First-principles data

cubic lanthanum orthoferrite (space group No. 221), under an applied pressure of 7.5 GPa by PW91 → density of states within about 0.2 eV of the Fermi level 0.501 states/eV per atom, spin polarisation near the Fermi level -65.33 %
Ti2V2GeSi (space group P4mm), on the lattice of Hf2V2GeSi by GGA-PBEsol → density of states within about 0.2 eV of the Fermi level 0.623 states/eV per atom
PdTaNbS6 (space group Cm), +1.5% uniaxial strain along [010] by vdW-DF2 → density of states within about 0.2 eV of the Fermi level 0.128 states/eV per atom
tetragonal NbTaSi2 (space group No. 123), keeping the HfTaSi2 lattice by r²SCAN → density of states within about 0.2 eV of the Fermi level 0.620 states/eV per atom, mean Fermi velocity 5.726 10⁵ m/s, shear modulus (Hill average) 66.41 GPa, Young's modulus (Hill average) 170.2 GPa, elastic constant C11 212.4 GPa, elastic constant C12 132.4 GPa
B1 scandium monosulfide by GGA-PBE → density of states within about 0.2 eV of the Fermi level 0.544 states/eV per atom, mean Fermi velocity 7.109 10⁵ m/s, shear modulus (Hill average) 52.71 GPa, Young's modulus (Hill average) 134.6 GPa, elastic constant C11 238.4 GPa, elastic constant C12 31.36 GPa
trigonal Mo2Si3C5 (space group No. 156) by GGA-PBE → density of states within about 0.2 eV of the Fermi level 0.337 states/eV per atom
Ag2NbOsO6 (space group R-3) by GGA-PBEsol → density of states within about 0.2 eV of the Fermi level 0.411 states/eV per atom
PdNb2Se6, isolated sheet, keeping the PdNb2S6 lattice by GGA-PBEsol → density of states within about 0.2 eV of the Fermi level 0.206 states/eV per atom
BiFeO3 (space group Pm-3m) by revPBE → density of states within about 0.2 eV of the Fermi level 0.489 states/eV per atom, spin polarisation near the Fermi level -57.66 %, largest spin moment on one atom 2.557 μB; vs experiment: BiFeO3 (R3c): ordered moment = 3.9 μB (for Fe, give or take 0.2, including the spin that spreads onto neighbouring oxygen, at 5 K, by inelastic neutron scattering, on a single crystal)
rhombohedral Cd2OSe (space group No. 166) by r²SCAN → density of states within about 0.2 eV of the Fermi level 0.120 states/eV per atom
trigonal ZnNiSb2 (space group No. 164), keeping the AuNiSb2 lattice by r²SCAN → density of states within about 0.2 eV of the Fermi level 0.401 states/eV per atom, mean Fermi velocity 6.037 10⁵ m/s
WReTe4 (space group P-6m2) by GGA-PBE → density of states within about 0.2 eV of the Fermi level 0.428 states/eV per atom, spin polarisation near the Fermi level 51.76 %, largest spin moment on one atom 0.813 μB
rhombohedral MgCuPCl (space group No. 160), keeping the MgMnPCl lattice by DFT-LDA → density of states within about 0.2 eV of the Fermi level 0.262 states/eV per atom, mean Fermi velocity 6.318 10⁵ m/s
rhombohedral Ni4GeSi3 (space group No. 146), +1% equibiaxial strain in (0001) by GGA-PBEsol → density of states within about 0.2 eV of the Fermi level 0.342 states/eV per atom, energy relative to the unstrained cell 1.778 meV/atom, mean in-plane stress, positive in tension 2.484 GPa
TaWCrN3 (space group P-6) by GGA-PBE → density of states within about 0.2 eV of the Fermi level 0.397 states/eV per atom, spin polarisation near the Fermi level 74.33 %, largest spin moment on one atom 2.426 μB
rock-salt scandium antimonide (space group No. 225) by GGA-PBE → density of states within about 0.2 eV of the Fermi level 0.183 states/eV per atom, mean Fermi velocity 6.859 10⁵ m/s, Drude plasma energy (mean over directions) 3.061 eV, resistivity times mean free path, ρλ (mean over directions) 36.89 10⁻¹⁶ Ω m²